DFT-r2SCAN predicts that a (201)-oriented surface of Hf4C3O (space group Cmmm, orthorhombic) has a r²SCAN ΔE_ads(H) of -0.22 eV.

r²SCAN, quasi-harmonic to first order predicts that RbNa3Li12Si4O16 (space group I4/m, tetragonal) has a mean linear thermal expansion coefficient at 300 K from r2SCAN of 17.3 ppm/°C, a r2SCAN-calculated mean Grüneisen constant at 300 K of 1.35 and a (∂P/∂T)_V at 300 K (r2SCAN) of 3.77 MPa/K.

DFT-r2SCAN gives a (010)-oriented surface of AuSbS (space group Pnma, orthorhombic) a work function of 4.68 eV.

DFT-r2SCAN gives Hf2PSe2 (space group R-3m, rhombohedral) a V/N of 22.6 Å3/atom.

DFT-r2SCAN gives a F interstitial defect in D022 TiAl3 a F binding energy (one added atom) of 1.42 eV, a lattice volume expansion due to a single fluorine interstitial of 13.8 Å³ and a M_tot(host cell + one F atom) − M_tot(host cell) of 0.00 μB.

r²SCAN+rVV10 gives a (001)-oriented surface of TlAg2GaTe4 (space group I-4, tetragonal) a surface energy per unit area of 0.41 J/m^2.

DFT-r2SCAN predicts that NbW15Rh48 (space group Fmm2, orthorhombic) has a crystal density of 14.37 g cm⁻³, a decomposition energy ΔEd (compound minus competing phases) of -1 meV/atom, a cohesive energy of 6.35 eV/atom and a Fermi-level density of states of 0.73 per eV per atom.

DFT-r2SCAN predicts that the (01-2) surface of Mg4Ti5NbO16 (space group P1) has a surface energy per unit area of 1.10 J/m^2.

vdW-DF3-opt2 gives Y2OBr2 (space group R-3m, rhombohedral) a crystal density of 5.37 g cm⁻³, a decomposition energy ΔEd (compound minus competing phases) of 134 meV/atom and a Fermi-level density of states of 0.10 per eV per atom.

DFT-HSE06 predicts that Ba3SrMo4O16 (space group P1, triclinic) has a calculated band gap in the presence of spin-orbit coupling of 5.64 eV, a crystal density of 4.82 g cm⁻³ and a decomposition energy ΔEd (compound minus competing phases) of 5 meV/atom.

DFT-HSE06 predicts that Na2Cu(C3H2O3N3)4·6H2O (space group P-1) has a calculated minimum direct band gap of 4.85 eV.

DFT-r2SCAN predicts that Cu2GeTeS2 (space group Cc, monoclinic) has a V/N of 20.9 Å3/atom.

Measurements on Ca(OH)2 (P-3m1) find a bulk modulus of 32.2 GPa (single crystal, Brillouin scattering). DFT-r2SCAN gives Ca(OH)2-II a bulk elastic modulus of 56 GPa.

RPBE predicts that a (110)-oriented surface of V4Cr5 (space group I4/mmm, tetragonal) has a DFT-RPBE adsorption energy E_ads of O of -2.29 eV, a DFT-RPBE adsorption energy E_ads of C of 0.98 eV and a RPBE adsorption energy of C relative to that of O of 3.27 eV.

As measured, BaSnO3 (cubic, Pm-3m) has a bulk modulus of 146 GPa (ceramic). DFT-r2SCAN predicts that BaSnO3 (space group C2/c) has a bulk elastic modulus of 52 GPa.

derived from HSE06, and from the study of doping limits (r²SCAN+rVV10, against HSE06's band edges) gives GeSeS (space group P21/c, monoclinic) an energy difference between the n-type and p-type doping limits of 3.14 eV.